First-principles data

When Ta2RuN3 in P-62m, no. 189 is calculated with DFT (PBE), the density of electronic states g(E) within roughly 0.2 eV on either side of the Fermi level is 0.429 states/eV per atom, the Drude plasma energy ħω_p averaged over directions is 3.920 eV, the free-carrier plasma energy in the ab plane is 3.225 eV, the ω_p ∥ c is 5.030 eV, the orientationally averaged ρλ figure of merit is 14.93 10⁻¹⁶ Ω m² and the (ρλ)_ab is 19.95 10⁻¹⁶ Ω m². We ran DFT (PBE) on PdNi3Si4 in Pm, no. 6 (-1.5% (001) biaxial strain) and found that its density of electronic states g(E) within roughly 0.2 eV on either side of the Fermi level is 0.279 states/eV per atom. When CoRh4Al5 in P4/m, no. 83 is calculated with DFT (PBE), the density of electronic states g(E) within roughly 0.2 eV on either side of the Fermi level is 0.300 states/eV per atom. When ordered InP0.5Sb0.5 in R3m, no. 160 (pressurized to 1 GPa) is calculated with DFT (PBE) (remark: doubtful), the density of electronic states g(E) within roughly 0.2 eV on either side of the Fermi level is 0.060 states/eV per atom. When Cu in Fm-3m is calculated with DFT-LDA, the density of electronic states g(E) within roughly 0.2 eV on either side of the Fermi level is 0.289 states/eV per atom, the Fermi velocity averaged over the Fermi surface is 11.10 10⁵ m/s, the isotropic shear modulus μ (Hill approximation) is 64.07 GPa, the VRH Young's modulus is 172.7 GPa, the ν (Hill average) is 0.348 and the v_L (polycrystal) is 5.322 km/s. When it is measured, the shear modulus is 45 GPa (291 K), the Young's modulus is 124 GPa (fcc), the Poisson's ratio is 0.34 (polycrystal, 295 K) and the longitudinal speed of sound is 4.76 km/s (polycrystal, 295 K). When Zr2TiPdSi4 in Pm (+2.4% biaxial strain in the (010) plane) is calculated with DFT (PBE), the density of electronic states g(E) within roughly 0.2 eV on either side of the Fermi level is 0.561 states/eV per atom. When a sheet of HfZrNbSe6 (+1.5% biaxial strain in its plane) is calculated with DFT (PBE) (remark: doubtful), the density of electronic states g(E) within roughly 0.2 eV on either side of the Fermi level is 0.555 states/eV per atom. When PtNiGeSi in Pm, no. 6 (+1% (100) biaxial strain) is calculated with r²SCAN+rVV10, the density of electronic states g(E) within roughly 0.2 eV on either side of the Fermi level is 0.261 states/eV per atom.